Calculations on BeCd2Te3 (space group P3m1) ((0001)-plane biaxial strain: +2.4%, cell clamped out of plane) with DFT-PBEsol yield an elastic strain energy of 9.903 meV/atom and an average in-plane normal stress (+ tensile, − compressive) of 2.102 GPa. Calculations on TaRu5 (space group P-62m) with optB88-vdW yield a volume per atom of 14.6 Å3/atom. With r2SCAN+SOC, we obtain for BaAgZn2Ga (space group Imm2) (at 2 GPa) a volume per atom of 21.8 Å3/atom. Calculations on t-ZrO2 (+2% [100] uniaxial strain) with PET-MAD-S 1.6+D3(BJ) (machine-learned potential) yield an elastic strain energy of 3.630 meV/atom and a σ_uniaxial (tensile > 0) of 5.063 GPa. Calculations on ZrAuAl (space group Cmcm) with PET-OMat-S (machine-learned potential) yield a volume per atom of 18.5 Å3/atom. Calculations on NaAlAsH (space group P63mc) with DFT-HSE06 yield a calculated E_gap of 2.83 eV. Calculations on Ga3AlN3P (space group P3m1) with LAK yield a volume per atom of 13.6 Å3/atom. With RS-DDH, we obtain for LaScTa2O8 (space group C2) (-3% biaxial strain in the (100) plane, other dimensions held) a calculated min. direct gap of 5.915 eV. With HISS, we obtain for Fe5Ni (space group P4/mmm) (-3% uniaxial strain along [001]) (remark: not the ground state) a volume per atom of 12.2 Å3/atom. Calculations on Co2HfSi2 (space group I4/mmm) ([100]–[001] shear strain: +1.2%) with vdW-DF3-opt2 yield a calculated E_gap of 0.00 eV. In the lab, RbBiS2 (R-3m) shows a band gap of 1.36 eV (300 K, thermal gap). Calculations on RbBiS2 (space group R3m) with vdW-DF2 yield a calculated E_gap of 1.29 eV. Calculations on GaAl3N2P2 (space group Pm) (+4.5% [001] uniaxial strain) with DFT-PBEsol yield an elastic strain energy of 14.94 meV/atom and a σ_uniaxial (tensile > 0) of 7.308 GPa. Calculations on HfZrIn (space group I4mm) with HISS yield a calculated E_gap of 0.00 eV. With DFT-PBEsol, we obtain for Lu2SnN (space group R-3m) a calculated E_gap of 0.00 eV. With PET-OMAD-S (machine-learned potential), we obtain for NbZn2Ag (space group P4/mmm) (remark: without LO-TO splitting) an ω_max(Γ) of 222 1/cm. With DFT-r2SCAN, we obtain for BaSiN2 (space group I-42d) ((110) plane strained biaxially by +2.4%) a low-frequency dielectric constant of 30.9. Calculations on AlScIn2N4 (space group Cmmm) with DFT-HSE06 yield a calculated min. direct gap of 2.223 eV. Measurements on unstrained MnAlGe (P4/nmm) find a volume of 15.15 Å³/atom (diffraction). With DFT (LDA), we obtain for Cu2Sb-type MnAlGe ((110) plane strained biaxially by +1%) a volume per atom of 14.1 Å3/atom. Calculations on Ca4Bi2O (space group I4/mmm) (+1.5% shear strain between [100] and [001]) with DFT-HSE06 yield a calculated min. direct gap of 1.794 eV, an elastic strain energy of 0.511 meV/atom and a shearing stress of 0.411 GPa. With GLLB-SC, we obtain for In3Al3Sb2As4 (space group P3m1) ((11-20)-plane biaxial strain: -3%, cell clamped out of plane) a calculated E_gap of 0.87 eV. Calculations on Lu2S3 (space group R-3) with DFT-PBEsol yield a volume per atom of 23.9 Å3/atom. With GFN1-xTB (tight binding), we obtain for NbWSSe3 (space group P3m1) (under an applied pressure of 8 GPa) (remark: without LO-TO splitting) an ω_max(Γ) of 424 1/cm. With DFT-r2SCAN, we obtain for La2LuO3 (space group P-3m1) a density of 8.898 g/cc, an average nearest-neighbour interatomic distance of 2.410 Å, a length of lattice vector a of 3.445 Å, a cell parameter along the c axis of 9.090 Å and a Lu-site bond length averaged over the 6 nearest neighbours of 2.283 Å. Calculations on MnGa (space group Cmcm) with DFT-HSE06 yield a N(E) within ~0.2 eV of E_F of 0.435 states/eV per atom, an electron spin polarization in an energy window around E_F of -45.22 % and a largest atomic spin magnetic moment of 4.064 μB.